Simulation summary

Zn2GeO4 (Pnma) was studied in r2SCAN+rVV10, where its bulk modulus equals 60 GPa. As measured, Zn2GeO4 (R-3) has a bulk modulus of 117.8 GPa (powder, 295 K, synchrotron X-ray diffraction in a diamond anvil cell).
nickel oxyhydroxide (NiO(OH)) (Cm) was studied in r2SCANh, where its calculated least direct gap equals 1.59 eV and its density equals 4.71 g/cm³. Measurements on NiO(OH) (β) find a density of 4.62 g/cm³ (powder, X-ray diffraction).